First-principles data

Within SevenNet-0+D3(BJ) (machine-learned potential), ScTaO₄ (P2₁) is found to have a mean atomic volume of 10.9 Å^3/atom.
Within DFT-PBE, InGaAlN₃ (Cm) ((010)-plane biaxial strain: +2.4%) is found to have a mean atomic volume of 13.2 Å^3/atom.
MnFe₂Ni₃ (P2/m) was studied in DFT-PBE, where its mean atomic volume equals 11.6 Å^3/atom.
LiFeAs (P4/nmm) (ferromagnetic) was studied in DFT-PBE, where its mean atomic volume equals 14.6 Å^3/atom. As measured, LiFeAs (P4/nmm) has a volume of 14.94 Å³/atom (100 K, diffraction).
Within DFT-PBEsol, CuAu₂In₃ (P3m1) is found to have a mean atomic volume of 20.3 Å^3/atom.
Within DFT-PBE, CuAu₂TeS₃I (Cm) is found to have a mean atomic volume of 28.8 Å^3/atom.
Ta₆CN₂ (P312) was studied in PET-OMAD-S (machine-learned potential), where its mean atomic volume equals 13.2 Å^3/atom.
LiPt₇ (Fm-3m) (+1.6% [110] uniaxial strain) was studied in PET-OMat-S (machine-learned potential), where its mean atomic volume equals 15.2 Å^3/atom. In the lab, unstrained LiPt7 (Fm-3m) shows a volume of 14.41 Å³/atom (diffraction).
Within DFT (LDA), ordered W₀.₅Mo₀.₅SSe (P3m1) ((0001)-plane biaxial strain: -4.5%) is found to have a mean atomic volume of 16.9 Å^3/atom.
Within DFT-PBE, rock-salt HfN (Fm-3m) (pressure: 2 GPa) is found to have a mean atomic volume of 11.7 Å^3/atom. In the lab, HfN (Fm-3m) at ambient pressure shows a volume of 11.53 Å³/atom (diffraction).
Ca2InPO2 (I4/mmm) was studied in DFT-PBE, where its mean atomic volume equals 18.4 Å^3/atom.
Within PET-OMat-S (machine-learned potential), PbPt3S4 (Pmmm) is found to have a mean atomic volume of 21.8 Å^3/atom.
KCr₃Mn₄O₁₂ (Im-3) was studied in PBE+U, where its mean atomic volume equals 10.4 Å^3/atom.
Within PET-OMat-S (machine-learned potential), ScInO₃ (P6₃/mmc) (pressure: 1.5 GPa) is found to have a mean atomic volume of 13.2 Å^3/atom.
SrRu₂SnO₆ (P4/mmm) (pressure: 8 GPa) was studied in PET-OMat-S (machine-learned potential), where its mean atomic volume equals 11.9 Å^3/atom.
Within rev-vdW-DF2, GeBi3SbTe7 (P3m1) (at 2 GPa) is found to have a mean atomic volume of 31.3 Å^3/atom.
Within CHGNet 0.3.0 (machine-learned potential), bcc In is found to have a mean atomic volume of 28.1 Å^3/atom. In experiments on In (I4/mmm), the volume is 25.49 Å³/atom (diffraction).
Sn3PbGe4Si4 (Cm) was studied in DFT-PBEsol, where its mean atomic volume equals 25.7 Å^3/atom.
Within DFT-r2SCAN, ordered Ba₀.₅Ca₀.₅TiO₃ (Pmm2) (+4.5% [010] uniaxial strain) is found to have a mean atomic volume of 12.5 Å^3/atom.
MgZnO2 (C2/m) was studied in rigid-ion Morse (force field), where its mean atomic volume equals 9.3 Å^3/atom.
Within PET-OMat-S (machine-learned potential), Fe₂PtNi₅ (Pmmm) ((001)-plane biaxial strain: -2%) is found to have a mean atomic volume of 11.5 Å^3/atom.
Within PET-OMAD-S+D3(BJ) (machine-learned potential), α-Si3N4 (P31c) (+3% biaxial strain in the (0001) plane) is found to have a mean atomic volume of 10.9 Å^3/atom. Measurements on unstrained Si3N4 (P31c) find a volume of 10.49 Å³/atom (diffraction).
ordered Sn₀.₇₅Ge₀.₂₅O₂ (Immm) (+0.75% [010] uniaxial strain) was studied in rigid-ion Morse (force field), where its mean atomic volume equals 11.4 Å^3/atom.
AlN (+1% [0001] uniaxial strain) was studied in SevenNet-l3i5+D3(BJ) (machine-learned potential), where its mean atomic volume equals 10.5 Å^3/atom. Experiment gives unstrained AlN (P63mc) a volume of 10.43 Å³/atom (diffraction).